First-principles data

Task: estimate the LAK result for YAsTe [Pnma, #62].
Answer: atomic volume 26.9 Å^3/atom

Q: What does HSE06 give for scheelite lutetium orthovanadate (-0.8% biaxial strain in the (001) plane)?
A: The atomic volume is 11.4 Å^3/atom.
Experiment gives unstrained LuVO4 (I41/amd) a volume of 12.80 Å³/atom (298 K, diffraction).

Task: estimate the r²SCAN result for Sc$_6$Al$_2$O [Fm$\bar{3}$m, #225].
Answer: atomic volume 19.2 Å^3/atom

Task: estimate the r²SCAN result for Hf6NiGa2 [P-62m] (-1% uniaxial strain along [0001]).
Answer: atomic volume 19.0 Å^3/atom

Q: What does PET-OMat-S+D3(BJ) (machine-learned potential) give for CdZnSe$_2$ [P3m1, #156] (-1.2% biaxial strain in the (0001) plane)?
A: The atomic volume is 25.2 Å^3/atom.

Q: What does HSE06 give for AgCuCdSiTe$_4$ [I$\bar{4}$, #82] (-0.8% biaxial strain in the (001) plane)?
A: The atomic volume is 29.7 Å^3/atom.

Q: What does r²SCAN give for CaVF$_5$ [Immm, #71] (remark: not the ground state)?
A: The atomic volume is 14.9 Å^3/atom.

Task: estimate the PBEsol result for Au$_3$AgIn$_3$Sb$_2$ [C222, #21].
Answer: atomic volume 23.5 Å^3/atom

Q: What does HSE06+D3(BJ) give for Sn$_3$TaTeSe$_7$ [Pm, #6]?
A: The atomic volume is 24.9 Å^3/atom.

Q: What does MACE-MPA-0 (machine-learned potential) give for manganese distannide [I4/mcm, #140]?
A: The atomic volume is 20.2 Å^3/atom.
Experiment gives MnSn2 (I4/mcm) a volume of 20.13 Å³/atom (diffraction).

Q: What does PBEsol give for CuAgPtNiAl$_4$ [Pmmm, #47]?
A: The atomic volume is 13.6 Å^3/atom.

Task: estimate the PET-OMAD-S+D3(BJ) (machine-learned potential) result for In3GaAl3P7 [R3m].
Answer: atomic volume 21.9 Å^3/atom

Q: What does MS2 give for SnC [P-4m2]?
A: The atomic volume is 16.7 Å^3/atom.

Task: estimate the PBEsol result for Cr$_2$PtPdNi$_2$ [P4/mmm, #123] (remark: not the ground state; doubtful).
Answer: atomic volume 12.2 Å^3/atom

Task: estimate the BEEF-vdW result for NbMoSeTe$_3$ [P$\bar{6}$m2, #187] (-2.25% uniaxial strain along [1-100]).
Answer: atomic volume 26.0 Å^3/atom

Q: What does HSE06 give for La$_3$Zr$_3$Pd$_8$ [R3, #146]?
A: The atomic volume is 20.7 Å^3/atom.

Q: What does MACE-MPA-0 (machine-learned potential) give for Ni$_7$CoIn$_4$ [P$\bar{6}$m2, #187]?
A: The atomic volume is 14.1 Å^3/atom.

Task: estimate the PET-OMat-S (machine-learned potential) result for L12 CoNi3 [Pm-3m].
Answer: atomic volume 10.8 Å^3/atom

Q: What does PET-OMAD-S (machine-learned potential) give for Mg$_2$Cd$_3$S$_3$Te$_2$ [R3m, #160]?
A: The atomic volume is 27.6 Å^3/atom.

Q: What does PBEsol give for MoCr3Al2C2 [P3m1] (-0.5% biaxial strain in the (10-10) plane)?
A: The atomic volume is 11.3 Å^3/atom.

Task: estimate the PBEsol result for LaCu$_2$BiO$_2$S$_2$ [Cmm2, #35].
Answer: atomic volume 16.0 Å^3/atom

Q: What does HSE06 give for Pt$_6$Ag$_2$Zn [Fmmm, #69] (+3.6% biaxial strain in the (001) plane)?
A: The atomic volume is 15.8 Å^3/atom.

Task: estimate the PBEsol result for NaCoC$_4$O$_4$ [I$\bar{4}$m2, #119].
Answer: atomic volume 15.3 Å^3/atom
Measurements on NaCoC4O4 (Pbcm) find a volume of 17.49 Å³/atom (diffraction).

Task: estimate the PBEsol result for CaGa2Bi2 [P63/mmc].
Answer: atomic volume 29.5 Å^3/atom